Simulation summary

tetragonal Pt5Cr (space group P4/mmm, No. 123) (-1% biaxial strain in the (001) plane) was studied in PBEsol+DMFT, where its computed VBM–CBM gap equals 0.0 eV.
Within AM05, cubic GaPd2Mn (space group Fm-3m, No. 225) is found to have a computed VBM–CBM gap of 0.0 eV.
In the lab, PtO2 (P-3m1) shows a band gap of 1.3 eV (film, optical). Within DFT (r2SCAN), PtO2 (space group Pa-3) (-2.4% biaxial strain in the (111) plane) is found to have a computed VBM–CBM gap of 0.0 eV.
Within DFT-LDA, orthorhombic CH4P2Te (space group P21212, No. 18) (at 0.5 GPa) is found to have a computed VBM–CBM gap of 0.0 eV.